DFT results

DFT (r2SCAN) run on stillwellite-type lead borophosphate finished: lattice constant a = 6.921 Å, lattice constant c = 6.880 Å, density = 5.742 g/cm³, mean distance to the nearest neighbour = 1.618 Å, shortest distance from P to its first shell of neighbours = 1.503 Å, longest distance from P to its first shell of neighbours = 1.581 Å [experiment: a = 6.91, c = 6.871 Å (X-ray diffraction)]
PBEsol+SOC run on Co₂CrGaO₆ in R3, rhombohedral finished: largest spin moment on one atom = 2.530 μB, largest orbital moment on one atom, in size = 0.028 μB
DFT (PBEsol) run on Ca₂RuPdZn in Imm2, orthorhombic finished: density of states within about 0.2 eV of the Fermi level = 0.604 states/eV per atom
DFT (r2SCAN) run on LaMnNP in P4/nmm, spins ferromagnetic (remark: doubtful) finished: volume = 14.9 Å³/atom